Pd₅Zn (P6̄2m, no. 189), (101̄0) slab, d_slab = 8.2 Å / HSE06 (remark: doubtful: it includes the strain energy of another functional's geometry) / specific surface energy: 1.55 J m-2
wurtzite cadmium sulphide (P6₃mc, no. 186) / r2SCAN0 / calculated largest eigenvalue gap in the neighborhood of the Fermi level: 3.145 eV / calculated E_LUMO − E_HOMO: 3.145 eV [expt.: band gap = 2.42 eV]
α-germanium telluride, Zn_{Ge} defect, on 1 of 16 sublattice sites / BEEF-vdW (remark: doubtful: it includes the strain energy of another functional's geometry) / substitution energy: -0.26 eV
Rh₂ZnIn₅ (P4₂/m, no. 84), (001) slab, d_slab = 3.6 Å / vdW-DF3-opt2 (remark: doubtful: it includes the strain energy of another functional's geometry) / specific surface energy: 1.23 J m-2
Rb₂PdH₂ (I4/mmm, no. 139), (001) slab, d_slab = 19.0 Å / PBEsol / specific surface energy: 0.09 J m-2
ordered In₂Te₀.₅S₀.₅ (C2/m, no. 12) / PBEsol+D3(BJ) (remark: doubtful: it includes the strain energy of another functional's geometry) / heat of formation: -0.20 eV atom⁻¹
Sr2CuWO6 (I4/m), (100) surface, 5.4 Å film / HSE06 / highest spin moment of any atom: 0.673 μB
Ta₅RhPt₄ (P4/mmm, no. 123), neutral V_{Pt} defect (site 2 of 2), 40-atom supercell / PBEsol / mean density of states in a window of roughly ±0.4 eV centred on EF: 0.671 states/eV per atom
SnPb₃GeSi (Cm, no. 8) / SevenNet-l3i5 (machine-learned potential) / average volume per atom: 34.9 A^3/atom
Mg₃Nb₂O₈ (C2/m, no. 12), Cl_{O} defect (next to 1 Nb), on 1 of 16 sublattice sites / PBEsol / a-axis lattice constant: 10.37 Å / lattice parameter b: 6.125 Å / c-axis lattice parameter: 5.211 Å / average distance from the dopant atom to the nearest neighboring atom: 2.346 Å / per-atom volume change ΔV/V0: 1.077 %
HfCoP (Pnma, no. 62), neutral Hf_{Co} defect, 24-atom supercell / rev-vdW-DF2 (remark: doubtful) / total spin moment ms of the cell: 0.003 μB / highest spin moment of any atom: 0.001 μB
6R-TaS2 (R3m), I substituting for S (site 1 of 4), 25% I / HSE06 / mean density of states in a window of roughly ±0.4 eV centred on EF: 0.427 states/eV per atom
Ba2PtZn3Ga4 (P-4m2) / r2SCAN / mean density of states in a window of roughly ±0.4 eV centred on EF: 0.459 states/eV per atom
PdW₁₅ (R3̄m, no. 166), distant dopant pair / PET-MAD-S 1.6 (machine-learned potential) / binding energy Eb of the defect pair (negative for attraction): -0.087 eV
InSnBi (I4mm, no. 107), (100) slab, d_slab = 3.6 Å / HSE06 (remark: doubtful: it includes the strain energy of another functional's geometry) / specific surface energy: 0.35 J m-2
Ti₅Rh₄Pt (P4/mmm, no. 123), (110) slab, d_slab = 4.1 Å / PBEsol / mean density of states in a window of roughly ±0.2 eV centred on EF: 1.116 states/eV per atom